DFT results

HSE06@PBE run on ordered Cd0.5Zn0.5S, (11-20) slab, around 8 Å in thickness, indices relative to the ordered structure's axes, outermost S exchanged for Te finished: theoretical smallest direct gap = 3.122 eV
r2SCAN run on CdSb (space group Pbca) finished: volume = 29.5 Å³ per atom [experimental value: volume = 28.46 Å³/atom (diffraction)]